Calculated properties

compound & space group & functional & result & lab value \\
\hline
MgGa$_2$Te$_4$ & #166 & r2SCAN+rVV10 & density 5.24 g/cm³; energy above competing phases 24 meV/atom; cohesive energy 3.10 eV/atom & - \\
gadolinium oxide fluoride (GdOF) & #10 & the learned potential PET-OMATPES, at its own relaxed structure and not DFT's & volume in a learned potential, at its own relaxed structure 20.64 Å³ per atom; formation energy in a learned potential, at its own relaxed structures -3.898 eV per atom; energy above rivals in a learned potential, at its own relaxed structures 225 meV per atom & GdOF (R-3m): formation enthalpy = -1201 kJ/mol (powder, 298 K, oxide melt drop solution calorimetry) \\